formula; symmetry; case; expt.; method; volume per atom [Å3/atom]
Sr3Mn10O17; R-3m, #166; -; -; PBE+U; 12.9
ScGaN2; R-3m, #166; under biaxial strain of +0.5% in the (0001) plane; -; PET-OMat-S (machine-learned potential); 10.8
CsPt2Se3; R-3m; -; -; PET-OMat-S (machine-learned potential); 29.9
ZrTiMoC; P-6m2, #187; -; -; PET-OMat-S (machine-learned potential); 15.0
β-Ag2Te; -; -; volume = 22.61 Å³/atom (diffraction); PET-OMat-S (machine-learned potential); 23.5
Li2MgSn; P63/mmc, #194; -; -; PBE; 21.9
antifluorite Mg2Sn; Fm-3m; at 2 GPa; Mg2Sn (Fm-3m) at ambient pressure: volume = 25.73 Å³/atom (diffraction); r2SCAN; 24.6
Li2InMg; Fm-3m, #225; under 2 GPa; -; PET-OMat-S (machine-learned potential); 17.8